Computed values

At the MACE-MPA-0+D3(BJ) (machine-learned potential) level, HfPt2Se8Sn (P2/m, No. 10) (uniaxially strained by +2.4% along [100], zero transverse strain) (remark: without LO-TO splitting) shows a highest zone-center phonon frequency of 215 cm-1.

According to HSE06, AlVO4 (P2/c) has a calculated smallest direct gap of 2.937 eV.

At the PET-OMat-S (machine-learned potential) level, Al2As2InN (Imm2, No. 44) ((100) plane strained biaxially by -0.75%) shows a lowest optical phonon at the zone centre (negative if imaginary) of 96.41 cm⁻¹.

At the vdW-DF3-opt1 level, InN (F-43m, No. 216) ((110) plane strained biaxially by -4.5%) shows a volume of 14.8 Å³/atom. Experimentally, unstrained InN (P63mc) has a volume of 15.39 Å³/atom (diffraction).

According to HSE06, Sr2PdAuN (P4/mmm) (remark: without LO-TO splitting) has a highest zone-center phonon frequency of 609 cm-1.

According to ωB97X, La2TeH4 (R-3m) has a calculated smallest direct gap of 7.166 eV.

According to PBEsol, H6PdSr (R-3m, No. 166) has a volume of 9.9 Å³/atom.

At the r2SCAN-L level, AgCuGa2O4 (P-6m2, No. 187) shows a volume of 11.6 Å³/atom.

At the PBEsol level, Ag2AuMg3Pd6 (C2/m, No. 12) ((001) plane strained biaxially by +1.6%) (remark: without LO-TO splitting) shows a highest zone-center phonon frequency of 256 cm-1.

At the HSE06 level, Li7O2I3 (I4/mmm) shows a calculated band gap of 5.28 eV.

According to optB86b-vdW, Hf2SnS2Se4 (P3m1) (-1.5% biaxial strain in the (0001) plane) has an energy relative to the unstrained cell of 5.207 meV/atom and a mean in-plane stress, positive in tension of -2.278 GPa.

At the SCAN level, TiTaAl2 (Cmmm) shows a formation energy of -0.37 eV/atom.

According to PET-OMat-S (machine-learned potential), GeSi2Sn (Imm2, No. 44) has a volume of 24.7 Å³/atom.

According to optB88-vdW, Pt2Se8SnTi (P2/m, No. 10) has a formation energy of -0.52 eV/atom.

According to HISS, AgCd2GaSe3S (Cm) has a calculated band gap of 2.00 eV.

According to optB88-vdW, Br3CuFr4 (Cmmm, No. 65) has a volume of 50.0 Å³/atom.